Calculated properties

AM05 gives delafossite silver aluminate(10-10) (R-3m, rhombohedral) (film thickness 5.8 Å) a calculated band gap E_g of 0.00 eV. In the lab, bulk AgAlO2 (3-layer polytype, R-3m) shows a band gap of 3.2 eV (powder, diffuse reflectance).
HSE12 gives N incorporated on the C sublattice (N_C) (next to 1 C) in monoclinic yttrium dicarbide (YC2) (C2/m, monoclinic) (1-in-16 replacement) a density of states within about 0.4 eV of the Fermi energy of 0.102 states/eV per atom.
r2SCAN gives the (11-20) surface of LiVSe2 (R3m) (13.4 Å film) a surface energy per unit area of 0.74 J m⁻².
HSE06 predicts that orthorhombic KSr2RuO5 (Immm, orthorhombic) (remark: not the ground state) has a maximum local spin moment of 1.817 μB.
HISS gives tetragonal La4Cu2O(100) (I4/mmm, tetragonal) (film thickness 9.8 Å) an E_vac − E_F of 2.42 eV.
PBEsol predicts that tetragonal ordered Ga0.2Al0.8As(100) (I-4m2, tetragonal) (film thickness 8.0 Å) has a surface energy per unit area of 0.78 J m⁻².
DSH gives Br substituting for Cl in LiH2OCl (Pmma) (1 in 8) a calculated widest band gap in the vicinity of the Fermi level of 8.530 eV and a calculated occupied-unoccupied gap of 8.530 eV.
PBEsol predicts that orthorhombic Lu3ScIn2F14 (Imm2, orthorhombic) has a mean atomic volume of 15.7 Å³ per atom.
HISS predicts that tetragonal Zr3Ag5(110) (P4/mmm, tetragonal) (film thickness 4.7 Å) has an E_vac − E_F of 4.11 eV.
r2SCAN gives Al incorporated on the Ge sublattice (Al_Ge) in tetragonal Ru4Zn2GaGe (P4/mmm, tetragonal) (1-in-4 replacement) a density of states within about 0.4 eV of the Fermi energy of 0.991 states/eV per atom.
r2SCAN predicts that hexagonal Be2Hf(11-20) (P6/mmm, hexagonal) (film thickness 11.3 Å) has an average nearest-neighbor distance of 2.325 Å, a film thickness (nucleus to nucleus) of 9.353 Å and a closest atom–atom distance of 2.154 Å.
HSE06 gives hexagonal YAuSi(10-10) (P-62m, hexagonal) (film thickness 6.0 Å) (remark: doubtful: it includes the strain energy of another functional's geometry) a surface energy per unit area of 1.64 J m⁻².
HSE06 gives the (11-20) surface of Mg2STe (R3m) (12.8 Å film) an EA of 3.07 eV.
r2SCAN predicts that neutral Ir on the Rh site (Ir_Rh) in hexagonal Ti2Ir3Rh3 (P-6m2, hexagonal) (24 atoms per supercell) has a density of states within about 0.4 eV of the Fermi energy of 0.751 states/eV per atom.
HSE06 predicts that a neutral missing C atom (v_C) (site 1 of 2) in tetragonal Ge3C2 (I-4m2, tetragonal) (Ge-rich environment, 50 atoms per supercell) (remark: doubtful: it includes the strain energy of another functional's geometry) has a formation energy E_f of 3.57 eV.
r2SCAN predicts that Mo incorporated on the Ru sublattice (Mo_Ru) in tetragonal TaRuCu2 (I4/mmm, tetragonal) (1-in-9 replacement) has a cell length a of 3.643 Å, a lattice parameter c of 8.186 Å, an average distance from the dopant site to its 12 nearest neighbors of 2.696 Å and a relative change in volume per atom of 0.452 %.